First-principles data

GdCuOSe (P4/nmm, #129) | PBEsol | lattice parameter a 3.876 Å | c-axis lattice parameter 8.568 Å | mass density 8.146 g cm⁻³ | average nearest-neighbor distance ⟨d$_{NN}$⟩ 2.366 Å | shortest Se–neighbor distance in the first coordination shell 2.476 Å | first-shell Se bond distance (max.) 2.476 Å [measured: a = 3.919, c = 8.723 Å (powder X-ray diffraction)]
magnesium lanthanum nitride (MgLa$_{2}$N$_{2}$) (I4/mmm, #139) | SOGGA | mean density of states in a window of roughly ±0.2 eV centred on E$_{F}$ 0.369 states/eV per atom
LaY2In (P4/mmm) | HSE12s | θ$_{D}$ from elastic constants 214.9 K
KTlTeSe4 (Cm), +2.4% biaxial strain in the (001) plane, other dimensions held | r²SCAN (remark: without LO-TO splitting) | top zone-centre optical mode 256 1/cm
SrPtSi3 (I4mm), at 5 GPa | MACE-MPA-0 (machine-learned potential) | lowest ω$_{opt}$(Γ) (< 0 if imaginary) 117.5 1/cm
magnesium nickel nitride (Mg$_{2}$NiN$_{2}$) (C2/m, #12), under biaxial strain of -1.5% in the (001) plane | PET-MAD-S 1.6 (machine-learned potential) (remark: without LO-TO splitting) | top zone-centre optical mode 702 1/cm
lead cadmium selenide (Pb$_{3}$CdSe$_{4}$) (C2/m, #12), under biaxial strain of -1.5% in the (010) plane | PBEsol (remark: doubtful) | static ε$_{r}$ 82.7
Hf3ZrAl2 (P-3m1) | MACE-MPA-0 (machine-learned potential) | G$_{VRH}$ 62.45 GPa | VRH-averaged elastic modulus E 159.3 GPa | C11 194.1 GPa | C12 96.33 GPa | C13 62.60 GPa | C33 232.3 GPa
Mg-Ir-Mn-Cu compound Mg$_{8}$Ir$_{2}$MnCu (P422, #89) | PBEsol (remark: not the ground state) | magnetic moment per atom 0.35 μB/atom
Ti$_{2}$Pt$_{2}$NiCuAl$_{2}$ (P$\bar{4}$m2, #115), uniaxial strain ∥ [001]: -3%, transverse dimensions constant | MACE-MPA-0 (machine-learned potential) | E$_{strained}$ − E$_{unstrained}$ 8.085 meV per atom | uniaxial normal stress (compression negative) -6.351 GPa
Nb-Cu compound Nb$_{2}$Cu (I4/mcm, #140) | r²SCAN | mean density of states in a window of roughly ±0.2 eV centred on E$_{F}$ 0.818 states/eV per atom | Drude plasma energy ħω_p averaged over directions 3.209 eV | ω$_{p}$ (basal plane) 3.248 eV | Drude plasma frequency for light polarized along c 3.131 eV | bulk resistivity × MFP, directional mean 15.56 10⁻¹⁶ Ω m² | ρ$_{0λ}$ within the basal plane 15.52 10⁻¹⁶ Ω m²
sodium bismuth indium sulfide (Na$_{2}$BiInS$_{4}$) (P2/m, #10) | r²SCAN (remark: without LO-TO splitting) | top zone-centre optical mode 281 1/cm
Rh-Cu-V compound Rh$_{2}$CuV (Fm$\bar{3}$m, #225) | PET-MAD-S 1.6 (machine-learned potential) | cell volume per atom 13.1 A^3/atom
L12 titanium trialuminide (Pm$\bar{3}$m, #221), uniaxial strain ∥ [110]: +1%, transverse dimensions constant | GW (G₀W₀@PBE) | computed band gap 0.00 eV [measured: unstrained TiAl3 (phase not stated): band gap = 0 eV (metallic, no gap)]
K3Sc3Se2STe3 (Cm) | r2SCAN+D3(BJ)-ATM | directionally averaged hole effective mass (harmonic mean) 0.367 m0
Ta-V-W-Cr compound TaV$_{7}$W$_{2}$Cr$_{2}$ (I4mm, #107) | PBEsol | cell volume per atom 13.5 A^3/atom
SnGeSi$_{4}$ (P3m1, #156) | GFN1-xTB (tight binding) | cell volume per atom 23.9 A^3/atom
calcium magnesium sulfide (Ca$_{5}$MgS$_{6}$) (C2/m, #12) | r²SCAN | directionally averaged hole effective mass (harmonic mean) 0.530 m0
Nb-Ag-Au compound NbAg$_{2}$Au (I4/mmm, #139) | MACE-MPA-0 (machine-learned potential) (remark: doubtful: it relaxed to a cell whose proportions differ from the given one's by over 8%) | bulk modulus B 128 GPa
zinc mercury tungsten oxide (Zn$_{3}$HgW$_{2}$O$_{8}$) (P1, #1), +1.2% uniaxial strain parallel to [001] | PET-MAD-S 1.6 (machine-learned potential) | cell volume per atom 14.2 A^3/atom
Os-Ga compound OsGa$_{3}$ (P4$_{2}$/mnm, #136), under an applied pressure of 6 GPa | PBEsol (remark: without LO-TO splitting) | top zone-centre optical mode 328 1/cm
W-Ru compound W$_{3}$Ru (Pm$\bar{3}$m, #221) | MS0 | mean density of states in a window of roughly ±0.2 eV centred on E$_{F}$ 0.898 states/eV per atom | mean Fermi velocity ⟨v$_{F}$⟩ 6.190 10⁵ m/s
Ca2Cu3Ga (Cm) | r²SCAN | electron-phonon coupling strength λ 0.406 | electron MFP at 300 K 4.939 nm
Sr-Ag-Ga-Sn compound SrAgGa$_{2}$Sn (Imm2, #44) | SevenNet-l3i5 (machine-learned potential) | bulk modulus B 48 GPa